Computed values

LAK predicts that InBr in Cmcm has a mean atomic volume of 37.0 Å3/atom. In the lab, it shows a volume of 32.67 Å³/atom (diffraction).